- Ru₆GeSi₂ in No. 174: PBEsol atomic volume 14 Å^3/atom
- YCrF₆ in No. 148, -4.5% biaxial strain in the (0001) plane, other dimensions held: PET-OMat-S (machine-learned potential) strain energy per atom 4.009 meV per atom, average in-plane stress (tensile positive) -0.816 GPa
- HfTiRuPtSb2 in Cc: SevenNet-l3i5 (machine-learned potential) B0 153 GPa
- V₃Fe in No. 223, -1.5% biaxial strain in the (001) plane: TM atomic volume 12 Å^3/atom
- RuAl in No. 166: HSE06 density of states within about 0.4 eV of the Fermi energy 0.575 states/eV per atom
- NbCu₃ in No. 129: PET-OMat-S (machine-learned potential) VRH shear modulus G 40.60 GPa, E_Hill 111.5 GPa, second-order elastic constant C11 201.3 GPa, second-order elastic constant C12 115.5 GPa, second-order elastic constant C13 132.5 GPa, second-order elastic constant C33 163.9 GPa
- MgZnSe₂ in No. 156: PBEsol static dielectric constant 9
- CdZn₅S₄Te₂ in No. 8: Stillinger-Weber (force field) (remark: without LO-TO splitting) top zone-centre optical mode 435 cm^-1
- Rb2BrI in R-3m: BEEF-vdW (remark: without LO-TO splitting) top zone-centre optical mode 83 cm^-1
- Sn₂Pb₂S₂TeSe in No. 6, +2.4% uniaxial strain along [100], other dimensions held: evGW0@r²SCAN calculated lowest direct bandgap 1.489 eV
- MgPb4Se2S3 in Imm2: r2SCAN electron effective mass 0.23 m_0
- LiAl₂ in No. 225: PET-OMat-S (machine-learned potential) lowest optical-branch frequency at the BZ center (negative for an imaginary mode) 176.2 cm^-1
- Sc₂S₃ in No. 12: r2SCAN length of lattice vector a 13.83 Å, lattice constant b 3.720 Å, lattice constant c 8.606 Å, ρ 2.893 g/cm³, ⟨dNN⟩ 2.512 Å, lattice angle β of the conventional cell 105.3 deg; vs measured: Sc2S3 (Fddd): density = 2.91 g/cm³
- RbBrCl₂ in No. 194: PBEsol+D4 atomic volume 43 Å^3/atom
- CuZn₂Ge in No. 25: optB88-vdW formation enthalpy 0.1 eV atom⁻¹
- MgZr₃Au₂NiAl₂ in No. 38: PET-OMat-S (machine-learned potential) lowest optical-branch frequency at the BZ center (negative for an imaginary mode) 82.35 cm^-1
- Ti₃Fe₂Ga₃ in No. 189: PBEsol density of states within about 0.4 eV of the Fermi energy 0.707 states/eV per atom, max. Γ phonon freq. (computed cell) 281.9 cm^-1
- CeFeGe₃ in No. 107, +2% uniaxial strain along [001], other dimensions held: LDA (remark: doubtful: the average over energy may be far from the value at the Fermi level itself, and can even change the other way) density of states within about 0.2 eV of the Fermi energy 1.301 states/eV per atom
- CuSnAs₂ in No. 122: rVV10 density of states within about 0.4 eV of the Fermi energy 0.455 states/eV per atom
- MgGa₂O₄ in No. 63: PBEsol (remark: without LO-TO splitting) top zone-centre optical mode 696 cm^-1; vs measured: MgGa2O4 (alloy, Fd-3m): highest zone-centre phonon = 752.2 cm⁻¹ (Raman)
- Zr₃S₄Se₂ in No. 156: r²SCAN+D3(BJ) (remark: without LO-TO splitting) top zone-centre optical mode 341 cm^-1
- HfRuI₆ in No. 162, -0.75% biaxial strain in the (0001) plane: r²SCAN+D3(BJ) strain energy per atom 0.321 meV per atom, average in-plane stress (tensile positive) -0.196 GPa
- TaNbMo₁₀ in No. 12: HSE12s density of states within about 0.4 eV of the Fermi energy 0.415 states/eV per atom, formation energy referenced to the Cmmm phases of NbMo₅ and TaMo₅ -0.141 meV per atom
- AgAlSe2 in P-4m2: r2SCAN (remark: doubtful: two programs disagree under PBEsol) average κL at 300 K 1.677 W m-1 K-1, κL perpendicular to c at 300 K 2.022 W m-1 K-1, average lattice thermal conductivity of the isotopically pure crystal at 300 K 1.686 W m-1 K-1